First-principles data

formula & symmetry & system & experiment & method & remark & result \\
\hline
Sn$_{2}$OF$_{5}$ & C2/m & (20-1) surface plane & - & r²SCAN & - & E$_{surf}$ 0.47 J m⁻² \\
NdZnGa$_{3}$ & I4mm & (112) surface plane & - & PET-MAD & - & machine learning force field (MLFF) energy of nondissociative H$_{2}$ adsorption at MLFF-relaxed geometries -0.09 eV \\
Mg$_{4}$CdTl$_{3}$ & P4/mmm & - & - & r²SCAN & - & net magnetization 0.00 μ_B/atom \\
SrNiTeO$_{6}$ & P312 & - & - & r2SCAN+U+rVV10 & - & net magnetization 0.00 μ_B/atom \\
TmCuW$_{2}$O$_{8}$ & P2/c & (010) surface plane & - & r²SCAN & 4f levels left out & E$_{vac}$ − E$_{CBM}$ (semilocal DFT) 3.85 eV; E$_{vac}$ − E$_{VBM}$ (semilocal DFT) 5.11 eV \\
Fe5Zn3 & R-3m & - & - & r²SCAN & - & mean surface energy of the equilibrium morphology 1.937 J m⁻²; flatness of the equilibrium crystal shape 1.04; elongation of the Wulff shape 1; sphericity of the equilibrium crystal shape 0.97; 5 nm particle formation energy 0.225 eV/atom \\
CuIn$_{3}$Sb$_{2}$Te$_{2}$ & Cm & - & - & r2SCAN+rVV10 & - & cell volume per atom 32.2 Å3/atom \\
rhombohedral antimony & R-3m & - & Sb (amorphous, IV explosive): formation enthalpy = 2.54 kcal/mol (298 K) & r2SCAN+D4 & - & ΔE$_{f}$ 0.00 eV/atom \\
BeCdSn$_{2}$As$_{4}$ & I-4 & - & - & r²SCAN & - & calculated energy gap 0.46 eV \\
Dy$_{2}$PtSn & P2$_{1}$/m & - & - & r2SCAN+rVV10 & - & density 10.84 g/cc; E$_{compound}$ − E$_{competing}$ phases 11 meV atom⁻¹; Fermi-level density of states 0.27 per eV per atom \\
La$_{2}$Ir$_{2}$Ga & Cmce & (130) surface plane & - & r²SCAN & - & work function 2.93 eV \\
cuprous oxide & Pn-3m & O-site Si & - & the study of a defect (r2SCAN, against HSE06's band edges) & - & defect formation energy at mid-gap under the most favorable growth conditions 7.87 eV \\
ScMnSi & Pnma & - & - & r²SCAN & - & highest magnetic moment on any atom 3.36 Bohr magnetons; μ_0M_s 0.00 T; abs(P(E$_{F}$)) 0.00 % \\
Tm$_{13}$In$_{2}$ & P-1 & (032) surface plane & - & r²SCAN & - & work function 3.41 eV \\
LiBa$_{3}$N & C2/m & - & - & r²SCAN & - & ΔE$_{f}$ -0.39 eV/atom \\
Ba7PbTa32O88 & P312 & - & - & r²SCAN & - & density 8.09 g/cc; E$_{compound}$ − E$_{competing}$ phases 10 meV atom⁻¹; energy of cohesion 7.23 eV/atom \\
Nb$_{36}$N$_{35}$S & P-3m1 & spin polarisation off & - & r²SCAN & - & calculated energy gap 0.00 eV \\
HgZn3S4 & Pmn21 & - & - & DD-r2SCANH with spin-orbit coupling & - & DD-r²SCANH E$_{g}$(min. direct) − E$_{g}$(fundamental) 0.00 eV \\
Pt2HfGe & Cmcm & (112) surface, slab: large & - & r²SCAN & - & r²SCAN adsorption energy of C 2.91 eV; r²SCAN adsorption energy of O -0.53 eV; r2SCAN adsorption energy of C relative to that of O 3.444 eV \\
langasite-type BNGS & - & - & - & HSE06 & - & calculated minimum direct band gap 5.36 eV; calculated E$_{gap}$ with SO coupling 5.25 eV; density 5.02 g/cc; E$_{compound}$ − E$_{competing}$ phases -12 meV atom⁻¹ \\
TaNbW & Fmm2 & - & - & PBEsol & - & density 15.05 g/cc; E$_{compound}$ − E$_{competing}$ phases 37 meV atom⁻¹; Fermi-level density of states 0.96 per eV per atom \\
La$_{4}$CoSn$_{8}$ & Pmm2 & (110) surface plane & - & r²SCAN & - & E$_{surf}$ 0.81 J m⁻² \\
BiIn$_{2}$Te$_{3}$ & P-3m1 & - & - & r2SCAN+rVV10 & - & density 7.23 g/cc; E$_{compound}$ − E$_{competing}$ phases 55 meV atom⁻¹; energy of cohesion 2.87 eV/atom; Fermi-level density of states 0.42 per eV per atom \\
Mn$_{4}$Ni$_{8}$Ga$_{3}$Ge & R-3m & - & - & r²SCAN & - & highest magnetic moment on any atom 3.67 Bohr magnetons; μ_0M_s 1.12 T; abs(P(E$_{F}$)) 43 %; E(lowest non-FM order) − E(FM) 11 meV per magnetic atom \\
PtPbSb & P2/m & (110) surface plane & - & RPA, on RPBE's structures & - & RPA adsorption energy of OH 0.04 eV; O adsorption energy (RPA) 0.75 eV; adsorption energy difference (O minus OH) in the random phase approximation 0.71 eV \\
Nb$_{2}$Te & C2/m & (001) surface plane & - & r²SCAN & on (001), next to Nb & H$_{2}$O dissociation barrier relative to the adsorbed molecule at the r2SCAN level 1.33 eV; activation barrier E$_{a}$ for dissociative adsorption of H$_{2}$O(g) calculated with the r2SCAN functional 0.74 eV; E$_{ads}$(dissociated H$_{2}$O, adjacent fragments, r2SCAN) -0.27 eV; H$_{2}$O dissociation TS energy (r2SCAN) 0.74 eV \\
perovskite lanthanum tungsten nitride & - & - & band gap = 1.2 eV (powder) & G0W0 with spin-orbit coupling & - & calculated energy gap 1.80 eV \\
CaCu5-type lanthanum pentanickel & P6/mmm & double counting: fixed, kelvin: 600 & LaNi5 (Haucke compound, P6/mmm): band gap = 0 eV (a metal, no gap) & r2SCAN+DMFT at 600 K with a fixed double counting, paramagnetic & - & calculated paramagnetic-phase band gap from dynamical mean-field theory 0.0 eV \\
Rb$_{2}$LiYI$_{6}$ & Fm-3m & (331) surface plane & - & r²SCAN & - & E$_{surf}$ 0.14 J m⁻² \\
strontium orthoplumbate & Pbam & - & - & G0W0 from r2SCAN & - & offset of the lowest direct bandgap above the fundamental bandgap in one-shot GW before excitonic corrections 0.09 eV \\
ScAl2CON & P63mc & (10-11) surface & - & r²SCAN & may be polar & E$_{surf}$ 2.43 J m⁻² \\
rhenium ditelluride & P-1 & - & - & r2SCAN+rVV10 & - & shear modulus 26 GPa; Young's modulus E 65 GPa \\